First-principles data

Li3NpS4 (space group Pmmm) was studied in MACE-MPA-0 (machine-learned potential), where its energy difference ΔE with respect to the Fmmm ordered configuration equals 80.16 meV atom⁻¹. Cr1 O6 W1 (space group P4/nmm) was studied in DFT (PBEsol), where its volume equals 13.9 Å3/atom. Ge2 Se1 Te3 Zn2 (space group P3m1) was studied in r2SCAN+rVV10, where its volume equals 31.4 Å3/atom. Within DFT-LDA, Co4Cu3 (space group I4/mmm) (on the lattice of Co4Pt3) is found to have a net spin moment of 0.92 μB per atom. Al1 Ga1 Sb2 (space group Pmm2) was studied in HSE06 hybrid DFT, where its theoretical lowest direct bandgap equals 1.264 eV. Cd1 Mg1 Te6 Zn4 (space group P3m1) was studied in HSE06 hybrid DFT, where its volume equals 30.8 Å3/atom. Within r2SCAN meta-GGA, Co7 W1 (space group Fm-3m) (-1% biaxial strain in the (001) plane) is found to have a near-Fermi-level density of states (DOS, window half-width ≈ 0.2 eV) of 0.855 states/eV per atom, a DOS spin polarization near EF of -55.04 %, a largest on-site spin moment of 2.130 Bohr magnetons, a M_orb for the most magnetic atomic species of 0.062 Bohr magnetons, a strain energy per atom of 1.345 meV atom⁻¹ and a mean in-plane stress σ∥ (positive = tensile) of -2.193 GPa. Within rVV10, Cl1 Fe1 Mo1 S4 (space group P4/nmm) is found to have a lattice parameter a of 7.901 Å, a cell length c of 5.555 Å, a density ρ of 3.022 g/cm³ and a mean NN distance of 2.204 Å. As measured, Zn2TiO4 (P4322) has a volume of 10.81 Å³/atom (diffraction). Zn2TiO4 (space group P4322) was studied in rigid-ion Morse (force field), where its volume equals 10.7 Å3/atom. Ba1 Ga2 Ir1 (space group P63/mmc) was studied in SevenNet-0 (machine-learned potential), where its formation enthalpy equals -0.54 eV/atom. Hg1 Ta8 (space group I4/mmm) (+2.4% uniaxial strain along [110], other dimensions held) was studied in r2SCAN meta-GGA, where its mean NN distance equals 2.848 Å, its minimum first-shell coordination distance d_min of Hg equals 2.926 Å and its largest Hg–ligand distance in the first coordination shell equals 3.458 Å. Measurements on Ru (P63/mmc) find a Debye temperature of 600 K (hexagonal). hexagonal close-packed ruthenium was studied in EAM (force field), where its Debye temperature ΘD from the average sound velocity equals 551.1 K.